| formula | symmetry | functional | remark | result | observed |
|---|---|---|---|---|---|
| Sc2Mn2RuSn | C2/m | PBEsol+DMFT | - | largest lasting magnetic moment of any d shell in the paramagnetic regime 3.066 Bohr magnetons; instantaneous d-shell moment (maximum over sites) 3.308 Bohr magnetons | - |
| RbRhS2 | R3m | MS1 | - | volume 21.5 Å³/atom | - |
| BAl6N6As | R3m | HSE06 | - | density of states within about 0.4 eV of the Fermi energy 0.042 states/eV per atom | - |
| ZnSiO3 | R3c | r2SCAN+D3(BJ) | - | volume 8.3 Å³/atom | ZnSiO3 (C2/c): volume = 11.05 Å³/atom (diffraction) |
| PbLiCl3 | Pm | HISS | - | theoretical E_g^dir 5.340 eV | - |
| TlRuSr2O6 | Fm-3m | r2SCAN | not the ground state | volume 13.8 Å³/atom | - |
| Zn2Pd3Mo | P4/mmm | r2SCAN+D3(BJ) | - | E_f -0.38 eV atom⁻¹ | - |
| AlCsS2 | C2/c | r2SCAN+SOC | - | volume 31.3 Å³/atom | - |